Computed values

SnV2Br6 (tin vanadium bromide) (P-1) by r²SCAN+rVV10 => energy above the convex hull of competing phases 78 meV/atom
scandium orthovanadate (ScVO4) (Pnma) by HSE06 => computed E_g 4.82 eV; vs lab value: ScVO4 (I41/amd): optical gap = 3.49 eV (77 K, lowest band of the luminescence excitation spectrum)
Sc2Th5S8 (scandium thorium sulfide) (Immm) by r2SCAN => density ρ 7.10 g/cm^3, energy above the convex hull of competing phases 60 meV/atom, cohesive energy per atom 6.16 eV/atom, Fermi-level density of states 0.57 per eV per atom
FeNi2Pd3 (Cmmm), (151) surface by r2SCAN => electron work function 4.62 eV
CoTe3 (Pnnm), (100) surface, no spin by r²SCAN+rVV10 => surface energy σ 0.56 J/m²
Cu4Al3Te7 (copper aluminum telluride) (Imm2) by r2SCAN => ΔE_f -0.37 eV/atom
Mo4RuOsSi2 (molybdenum ruthenium osmium silicide) (P4mm), slab: large by r2SCAN => energy of adsorption of H2O (r²SCAN meta-GGA) -0.71 eV, energy of adsorption of NH3 (r²SCAN meta-GGA) -1.05 eV, ΔE_ad(H2O) − ΔE_ad(NH3) from DFT with r²SCAN 0.34 eV
Ba3Ni6V2O8(AsO4)4 (P1) by r²SCAN+U => modulus of rigidity 45 GPa, Young's modulus E 112 GPa
Cs3GdF6 (cesium gadolinium fluoride) (Ia-3) by HSE06 => computed E_g 6.92 eV
BiCu2SbS4 (Pmc2_1) by r²SCAN+D4 => modulus of rigidity 29 GPa, Young's modulus E 74 GPa
Ti4Mn2CoSn (R-3m) by r2SCAN => ΔE_f -0.21 eV/atom
Bi2BeV2O9 (bismuth beryllium vanadium oxide) (Cmc2_1) by r²SCAN+rVV10 => modulus of rigidity 48 GPa, Young's modulus E 113 GPa
Zr16Au17In15 (Fmm2) by r2SCAN => density ρ 9.96 g/cm^3, energy above the convex hull of competing phases 98 meV/atom, cohesive energy per atom 4.38 eV/atom, Fermi-level density of states 0.27 per eV per atom
Au2SiSe3 (Cc) by PBEsol => net spin moment 0.00 μB per atom
PbAs2O6 (P-31m) by G0W0 with spin-orbit coupling => computed E_g 4.51 eV
CaZr8Mo4Sn3B20(0001) slab (P-3m1) by the study of adsorption in HSE06+D4 (starting from r²SCAN's structures) => H adsorption energy (HSE06+D4) 0.47 eV, energy of adsorption of CO from the D4-corrected HSE06 hybrid functional -0.57 eV, hydrogen adsorption energy minus CO adsorption energy from HSE06 with the D4 dispersion correction 1.04 eV